At the PBEsol level, Au substituting for Ir (site 1 of 2) in Ir3Co5 in Fmm2 (under -3.6% of biaxial strain in the (100) plane ({11-20} on the underlying hexagonal axes), 16.7% Au) (remark: doubtful) shows a net magnetic moment of the simulation cell (spin only) of 15.7 μB.
According to PBEsol, InAlO3 (indium aluminum oxide) in C2/m has an E_form of -2.3 eV per atom.
According to PET-OMAD-S (machine-learned potential), Si2GeC in Cm has a volume of 15 Å^3/atom.
According to PBE, a neutral C vacancy (VC) (site 2 of 3) in Ti5HfC3N3 in Pm (24-atom cell) has a density of states within about 0.4 eV of the Fermi energy of 0.349 states/eV per atom.
At the GFN1-xTB (tight binding) level, Sn3CSi12 in I-4m2 shows a mixing enthalpy with respect to P-4m2 SnSi3 and P-4m2 CSi3 of 63.48 meV per atom.
At the PBE level, As substituting for Si (site 2 of 2) in Ba2AgSi3 in Fddd (1 in 12) shows a substitution energy of -0.6 eV.
At the MACE-MPA-0 (machine-learned potential) level, GaBiO3 (gallium bismuth oxide) in R3c shows an E_form of -1.7 eV per atom.
In the lab, GaP (P63mc) shows a band gap of 2.19 eV (nanostructure, film, 10 K, photoluminescence excitation). At the HSE06@PBE level, a wurtzite GaP(10-10) slab in P63mc (10.1 Å film) shows a theoretical VBM–CBM gap of 2.2 eV.
According to PBEsol, a (11-20)-oriented surface of Rh-Pt compound RhPt in R-3m (5.4 Å film) has an E_surf of 2.6 J/m^2.
At the LDA level, the (11-20) surface of SnSi2Ge3 in P3m1 (4.1 Å film, hydrogen-capped) (remark: doubtful: it includes the strain energy of another functional's geometry) shows an E_surf with the bulk solid and H2 molecules as reference states of 0.095 J/m^2.
At the PET-OMat-S (machine-learned potential) level, In2S2Se in C2 shows a lowest zone-center optical phonon frequency (negative if imaginary) of 47.73 1/cm.
According to LDA, a slab cut parallel to the (010) plane of Be3ZnO4 (beryllium zinc oxide) (about 10 Å thick (on the ordered crystal's own axes), with Se for the outermost O) (remark: doubtful) has a work function of 5.5 eV.
According to PBEsol, a (11-20)-oriented surface of BaSi2 (barium silicide) in P6/mmm (8.2 Å film) has an E_surf of 0.5 J/m^2.
In the lab, Co (cubic close-packed (fcc), nanocrystalline, Fm-3m) shows an ordered moment of 1.8 μB (film, 21.6 nm, for Co, 300 K, SQUID magnetometry). According to WC, β-Co has a density of states within about 0.4 eV of the Fermi energy of 1.135 states/eV per atom, a spin polarisation near the Fermi level of -60.09 % and a maximum atom-resolved spin moment of 1.688 μB.
According to revPBE+D3(BJ), D019 SnMg3 has a density of states within about 0.4 eV of the Fermi energy of 0.391 states/eV per atom.
At the LDA level, a (11-20)-oriented surface of ScZnAlO4 (scandium zinc aluminum oxide) in R3m (8.0 Å film) shows a valence band maximum below the vacuum level of 6.1 eV.
At the PBE level, a neutral Si vacancy (VSi) (site 1 of 4) in Si6C5Ge in R3 (24-atom cell, from the pure elements) (remark: doubtful: it includes the strain energy of another functional's geometry) shows a defect formation energy of 4.9 eV.
At the PBEsol level, the Ru-Rh compound Ru9Rh in P-6m2 shows a density of states within about 0.4 eV of the Fermi energy of 0.846 states/eV per atom.
At the PBEsol level, a (10-10)-oriented surface of HfSi (hafnium silicide) in P63/mmc (9.7 Å film) shows a work function of 4.5 eV.
At the PET-OMat-S (machine-learned potential) level, a (100)-oriented surface of WCoSi (tungsten cobalt silicide) in Pnma (6.0 Å film) shows an E_surf of 3.1 J/m^2.
At the PBE level, Hg2SeTe in R3m shows a volume of 34 Å^3/atom.
According to PET-OMat-S (machine-learned potential), Sn2Pb2Te3Se in I4/mmm has an E_form of -0.4 eV per atom.
At the PET-OMat-S (machine-learned potential) level, the (11-20) surface of NbSiC2 in R3m (6.4 Å film) shows an E_surf of 1.7 J/m^2.
According to r2SCAN+D3(BJ), the (100) surface of In4AlP2As3 in I-4m2 (6.3 Å film) (remark: doubtful: it includes the strain energy of another functional's geometry) has an E_surf of 0.9 J/m^2.
According to PBE+D3(BJ), a neutral Te antisite on the Sb site (TeSb) in Sb2Se2Te in R-3m (under +1% of biaxial strain in the (0001) plane (on the ordered crystal's own axes), 35-atom cell) has a mean outward relaxation of the nearest neighbours around the defect of 0.009 Å and a maximum host-atom displacement of 0.029 Å.
According to PBE+D3(BJ), InGaSe2 (indium gallium selenide) in P-3m1 has a theoretical direct gap E_g,dir of 0.441 eV.
In experiments on bulk ZnS (2H, P63mc), the band gap is 3.91 eV (2 K, gap at Gamma). At the LDA level, a wurtzite ZnS(10-10) slab (13.0 Å film) shows a theoretical direct gap E_g,dir of 2.239 eV.
At the HSE03 level, a free-standing 2D crystal of BiSbSeTe2 in P2/m (1 layer) shows a theoretical direct gap E_g,dir of 1.264 eV.
According to LDA, a Ti2CN(110) slab in P4/mmm (8.5 Å film) has a work function of 3.7 eV.
At the PBE+D4 level, a free-standing 2D crystal of Bi4Se3Te3 in P2/m (2 layers) shows a theoretical direct gap E_g,dir of 0.567 eV.
According to PBEsol, a (001)-oriented surface of CaMgSi (calcium magnesium silicide) in Pnma (12.4 Å film) has a valence band maximum below the vacuum level of 2.6 eV.
According to LDA, a GaIn3Te2Se2(100) slab in C2 (12.2 Å film) (remark: doubtful: the cells may differ in a second way, such as a distortion that only some of them made, so their differences needn't come from the stated change) has an electron affinity χ of 4.8 eV.